compound & symmetry & case & method & remark & result & observed \\
\hline
WSeTe & - & 2D form, 2L, θ = 180°, Se-over-hollow registry & HSE06 & doubtful & ionisation energy 4.35 eV & - \\
tetragonal SrMgF$_{4}$ & No. 123 & - & SevenNet-l3i5 (machine-learned potential) & - & volume 13.5 Å^3/atom & SrMgF4 (P21): volume = 13.31 Å³/atom (298 K, diffraction) \\
tetragonal SrZnF$_{4}$ & No. 123 & - & SevenNet-l3i5 (machine-learned potential) & - & E$_{f}$ -3.01 eV atom⁻¹ & - \\
tetragonal rutile SnO$_{2}$ & - & - & PBE & - & C44 86.67 GPa; ν (Hill average) 0.289; polycrystalline P-wave velocity 6.594 km s⁻¹; speed of sound (shear waves, polycrystal) 3.592 km s⁻¹; elastic-constant Debye temperature T$_{D}$ 514.1 K & C44 = 103.1 GPa (single crystal, 300 K), Poisson's ratio = 0.29 (single crystal, Voigt-Reuss-Hill average of ultrasonic elastic constants), longitudinal speed of sound = 6.95 km/s (cassiterite), transverse speed of sound = 3.81 km/s, Debye temperature = 570 K \\
tetragonal MnFePtNi & No. 99 & - & PBE & - & density of states within about 0.4 eV of the Fermi energy 0.913 states/eV per atom; spin polarisation in the vicinity of the Fermi level -24.33 %; largest single-site spin moment (m$_{max}$) 3.283 μ_B & - \\
monoclinic Zr$_{2}$NbNiSi$_{4}$ & No. 6 & - & PET-OMat-S (machine-learned potential) & - & E$_{f}$ -0.58 eV atom⁻¹ & - \\
AlInGa2Sb4 & Pm & 1 + 1 superlattice & PBEsol & - & average distance from In to its 4 nearest neighbors 2.786 angstrom; average distance from Al to its 4 nearest neighbors 2.660 angstrom & - \\
monoclinic GaInO$_{3}$ & No. 8 & - & HSE06@PBE & - & calculated E$_{gap}$ 2.74 eV & GaInO3 (β-Ga2O3 type, C2/m): band gap = 3.3 eV (approximate) \\
orthorhombic ordered In$_{0.5}$Al$_{0.25}$Ga$_{0.25}$As$_{0.25}$Sb$_{0.75}$ & No. 25 & 1:1 superlattice & PBE & - & E$_{f}$ -0.17 eV atom⁻¹ & - \\
trigonal ordered ZnSe$_{0.5}$S$_{0.5}$ & No. 156 & 2:2 superlattice & LDA & - & volume 20.2 Å^3/atom & - \\
monoclinic ordered Na$_{2}$Si$_{0.5}$Ge$_{0.5}$O$_{3}$ & No. 8 & 2:2 superlattice & MACE-MPA-0 (machine-learned potential) & - & E$_{f}$ -2.21 eV atom⁻¹ & - \\
rhombohedral ordered NbMo$_{1.5}$W$_{1.5}$ & No. 166 & 1:1 superlattice & PET-OMat-S (machine-learned potential) & - & E$_{f}$ -0.06 eV atom⁻¹ & - \\
trigonal Mn$_{3}$Fe$_{3}$SnGe & No. 156 & 2:2 superlattice & LDA & - & net spin moment 1.31 μ_B/atom & - \\
cubic perovskite CsCdBr3 & Pm-3m & - & r2SCAN & - & E$_{f}$ -1.58 eV atom⁻¹ & CsCdBr3 (P63/mmc): formation enthalpy = -743 kJ/mol (powder, 298.1 K, solution calorimetry) \\
Pb2Cd2Se2TeS & Pm & 1 + 1 superlattice & PET-OMAD-S (machine-learned potential) & - & volume 26.0 Å^3/atom & - \\
tetragonal ordered Mo$_{0.5}$W$_{0.5}$GeSi & No. 99 & 1:1 superlattice & LDA & - & volume 13.9 Å^3/atom & - \\